Within DFT (PBEsol), CsGeI3 (space group R3m) (+1% biaxial strain in the (11-20) plane) is found to have an orientationally averaged effective hole mass (harmonic average) of 0.159 m_0, an energy relative to the unstrained structure of 0.652 meV/atom and a ⟨σ_∥⟩ (tension positive) of 0.244 GPa.

Within DFT (PBE), B1 CNb is found to have an atomic volume of 11.3 Å³ per atom. Measurements on CNb (Fm-3m) find a volume of 11.16 Å³/atom (diffraction).

rhombohedral K2LiO6Os2 (space group R-3, no. 148) was studied in AM05, where its highest spin moment of any atom equals 0.331 μB.

orthorhombic CoFe2Pt (space group Pmm2, no. 25) was studied in DFT (PBEsol), where its average DOS within approximately ±0.4 eV of the Fermi level equals 1.045 states/eV per atom, its spin polarization near the Fermi level equals -36.73 % and its highest spin moment of any atom equals 2.696 μB.

trigonal AsGa2P (space group P3m1, no. 156) was studied in GFN1-xTB (tight binding), where its c44 equals 28.16 GPa, its Voigt-Reuss-Hill Poisson ratio ν_VRH equals 0.269, its estimated Vickers hardness (empirical correlation) equals 5.207 GPa, its aggregate compressional wave velocity V_P equals 4.981 km s⁻¹, its polycrystalline shear wave velocity equals 2.801 km s⁻¹ and its Debye temperature from elastic constants equals 325.5 K.

tetragonal C2NbTa (space group P4/mmm, no. 123) was studied in WC+SOC, where its average DOS within approximately ±0.2 eV of the Fermi level equals 0.341 states/eV per atom and its average band velocity magnitude at E_F equals 8.454 10⁵ m/s.

orthorhombic GeIr3PdSi (space group Pmma, no. 51) was studied in MACE-MPA-0 (machine-learned potential) (remark: without LO-TO splitting), where its maximum zone-center phonon frequency (no LO-TO splitting) equals 356 1/cm.

Within DFT (r2SCAN), orthorhombic C3Nb2Ta (space group Immm, no. 71) (-2.25% uniaxial strain along [001]) is found to have an atomic volume of 11.1 Å³ per atom.

Within PBE+D3(BJ), Mg2Zn3O5 (space group Imm2) (remark: doubtful: it includes the strain energy of another functional's geometry) is found to have a formation energy per atom of -1.96 eV/atom.

Within DFT (r2SCAN), hexagonal PbV3 (space group P6_3/mmc, no. 194) (on the lattice of V3Sn) is found to have a calculated band-gap energy of 0.00 eV. In the lab, unstrained PbV3 (A15, Pm-3n) shows a band gap of 0 eV (a metal, no gap).

A 2D sheet of S4SnTi (-1.2% biaxial strain in its plane) was studied in DFT (r2SCAN), where its CBM depth below vacuum equals 6.39 eV.

Within vdW-DF-cx, tetragonal O2PbSTi (space group P4/mmm, no. 123) is found to have a VRH shear modulus G of 69.50 GPa, a Young's modulus E in the Hill approximation of 177.2 GPa, a c11 of 284.8 GPa, a c12 of 155.6 GPa and a c13 of 40.01 GPa.

Ca2TiSiO6 (space group P4/mmm) (+1% uniaxial strain along [110]) was studied in DFT (PBEsol) (remark: doubtful), where its electron effective mass m* equals 0.54 m_0.

cubic CdLu2S4 (space group Fd-3m, no. 227) was studied in PW91, where its calculated direct band gap equals 0.937 eV. Experimentally, it has a band gap of 2.5 eV (powder, 300 K, optical).

zinc-blende AlP was studied in GFN1-xTB (tight binding), where its VRH shear modulus G equals 37.88 GPa, its Young's modulus E in the Hill approximation equals 96.13 GPa, its c11 equals 102.6 GPa, its c12 equals 52.70 GPa, its c44 equals 50.13 GPa and its Voigt-Reuss-Hill Poisson ratio ν_VRH equals 0.269.

monoclinic BrClV (space group Cm, no. 8) (+0.5% uniaxial strain along [100]) was studied in PBE+D3(BJ), where its atomic volume equals 22.3 Å³ per atom.